VMn2GaO6 (R3), +0.8% biaxial strain in the (0001) plane by HSE → largest on-site spin moment 4.256 Bohr magnetons
La2NiO6Sn (P4/mmm), at 4.5 GPa by LAK → largest on-site spin moment 1.699 Bohr magnetons
AlCr4CuSe8 (F-43m), +2% uniaxial strain along [110] by GGA-PBEsol → largest on-site spin moment 2.763 Bohr magnetons, total energy per atom referenced to zero strain 2.085 meV per atom, applied uniaxial stress (σ > 0 for tension) 1.801 GPa
PbSb2O6-type NiO6Sb2, at 3 GPa by GGA-PBEsol → largest on-site spin moment 1.593 Bohr magnetons; vs experiment: NiO6Sb2 (P42/mnm) at ambient pressure: ordered moment = 1.6 μB (for Ni, 1.5 K, neutron powder diffraction)
fergusonite GdNbO4, +3% biaxial strain in the (001) plane by GGA-PBEsol → largest on-site spin moment 6.882 Bohr magnetons, total energy per atom referenced to zero strain 10.90 meV per atom, mean biaxial stress (tension positive) 3.900 GPa
CuMgO4Zn2 (I-42m), on the lattice of MgCdZn2O4 by r²SCAN → largest on-site spin moment 0.659 Bohr magnetons
CrCsTe2 (R3m), -1% biaxial strain in the (0001) plane by HSE → largest on-site spin moment 3.332 Bohr magnetons
CrMoN2 (P4/mmm) by HSE (remark: doubtful: the run may have ended in a false, metastable or unconverged electronic or spin state) → largest on-site spin moment 2.737 Bohr magnetons
C20H12N4NiS8 (P-1), at 4 GPa by HSE06+D3(BJ) (remark: doubtful: the run may have ended in a false, metastable or unconverged electronic or spin state) → largest on-site spin moment 0.132 Bohr magnetons
BaTi2AlO6 (Cm) by TM → largest on-site spin moment 0.701 Bohr magnetons
HfTe6TiV (P3m1) by HSE → largest on-site spin moment 1.745 Bohr magnetons
FeIO (P2/c) by rVV10+SOC → largest on-site spin moment 3.527 Bohr magnetons, maximum on-site orbital magnetic moment (absolute value) 0.055 Bohr magnetons
CrSBr (Pmmn), on the lattice of CrSCl by HSE → largest on-site spin moment 2.810 Bohr magnetons; vs experiment: unstrained CrSBr (orthorhombic FeOCl-type, Pmmn): ordered moment = 3.09 μB (for Cr, 1.8 K, neutron powder diffraction)
CrLiO2 (C2/m), -0.75% biaxial strain in the (001) plane by GGA-PBEsol → largest on-site spin moment 2.586 Bohr magnetons, total energy per atom referenced to zero strain 1.186 meV per atom, mean biaxial stress (tension positive) -2.549 GPa; vs experiment: unstrained CrLiO2 (R-3m): ordered moment = 2.68 μB (for Cr, neutron diffraction)
S6SnV2 (C2/m), spins alternating (010) planes by OFR2 → largest on-site spin moment 0.717 Bohr magnetons
PtU (Cmcm), +1.2% biaxial strain in the (001) plane by LDA (remark: doubtful: a label or description may not fit the structure that was computed) → largest on-site spin moment 0.511 Bohr magnetons
CrO8RbSe2 (P-3), spins parallel by PBEsol+U → largest on-site spin moment 2.443 Bohr magnetons
AsIrO6Rb (P312) by HSE → largest on-site spin moment 1.515 Bohr magnetons
Ca2I6Mn (P-31m), at 1 GPa by rMGGAC → largest on-site spin moment 4.548 Bohr magnetons
EuGe2P2 (R-3m) by HSE → largest on-site spin moment 6.700 Bohr magnetons
Cr2GaN (R3m) by HSE → largest on-site spin moment 2.818 Bohr magnetons; vs experiment: Cr2GaN (P63/mmc): ordered moment = 1.56 μB (for Cr, 6 K, neutron powder diffraction)
Mn6S4SeTe (Cm), +1% uniaxial strain along [001] by r²SCAN (remark: not the ground state) → largest on-site spin moment 4.529 Bohr magnetons
Br6HgMn (C2/m) by B3PW91 → largest on-site spin moment 3.485 Bohr magnetons
C12H14MnN4O14 (P-1) by LDA+U → largest on-site spin moment 3.953 Bohr magnetons